GGA-PBEsol run on MgGa2GeN4 (I-42m), -1.5% uniaxial strain along [001], other dimensions held (remark: without LO-TO splitting) finished: highest-frequency Γ mode without LO–TO splitting = 722 cm^-1
SevenNet-l3i5 (machine-learned potential) run on rhombohedral CdMgMoO6Zn (R3) (remark: without LO-TO splitting) finished: highest-frequency Γ mode without LO–TO splitting = 738 cm^-1
r²SCAN run on orthorhombic bismuth(III) phosphate (Cmcm) (remark: without LO-TO splitting) finished: highest-frequency Γ mode without LO–TO splitting = 1051 cm^-1; vs experimental value: BiPO4 (P21/c): highest zone-centre phonon 1076 cm⁻¹ (FTIR of powder)
GGA-PBEsol run on rhombohedral ordered Sc0.5Al0.5N (R3m), at 3 GPa (remark: without LO-TO splitting) finished: highest-frequency Γ mode without LO–TO splitting = 703 cm^-1
r2SCAN+D4 run on rhombohedral Al3As3In2P2 (R3m), +1% biaxial strain in the (0001) plane (remark: without LO-TO splitting) finished: highest-frequency Γ mode without LO–TO splitting = 451 cm^-1
GGA-PBEsol run on orthorhombic molybdenum disilicide (Cmcm) (remark: without LO-TO splitting) finished: highest-frequency Γ mode without LO–TO splitting = 359 cm^-1; vs experimental value: MoSi2 (I4/mmm): highest zone-centre phonon 440 cm⁻¹ (Raman scattering)
GGA-PBEsol run on LaRhAl4Si2 (P4/mmm) (remark: without LO-TO splitting) finished: highest-frequency Γ mode without LO–TO splitting = 460 cm^-1
r²SCAN run on trigonal AlGa4P6Tl (P3m1) (remark: without LO-TO splitting) finished: highest-frequency Γ mode without LO–TO splitting = 459 cm^-1
GGA-PBEsol run on rhombohedral ordered Mg0.6Hg0.4Te (R3m) (remark: without LO-TO splitting) finished: highest-frequency Γ mode without LO–TO splitting = 267 cm^-1
GGA-PBEsol run on rhombohedral Mg7S2Se3Te2 (R3m), +1% biaxial strain in the (0001) plane (remark: without LO-TO splitting) finished: highest-frequency Γ mode without LO–TO splitting = 377 cm^-1
r²SCAN run on trigonal Mg5Te6Zn (P-31m) (remark: without LO-TO splitting) finished: highest-frequency Γ mode without LO–TO splitting = 292 cm^-1
GGA-PBEsol run on trigonal GeSn2 (P3m1), +1.5% uniaxial strain along [0001] (remark: without LO-TO splitting) finished: highest-frequency Γ mode without LO–TO splitting = 216 cm^-1
SevenNet-0 (machine-learned potential) run on cubic AgSnTa6 (Pm-3) (remark: without LO-TO splitting) finished: highest-frequency Γ mode without LO–TO splitting = 169 cm^-1
GGA-PBEsol run on trigonal Au2Ge2MgSr (P-3m1) (remark: without LO-TO splitting) finished: highest-frequency Γ mode without LO–TO splitting = 217 cm^-1
AM05 run on hexagonal PPdSr (P-6m2) (remark: without LO-TO splitting) finished: highest-frequency Γ mode without LO–TO splitting = 309 cm^-1
r²SCAN run on tetragonal BiLu2O2PPd2 (P4mm), on the lattice of La2Pd2PBiO2 (remark: without LO-TO splitting) finished: highest-frequency Γ mode without LO–TO splitting = 455 cm^-1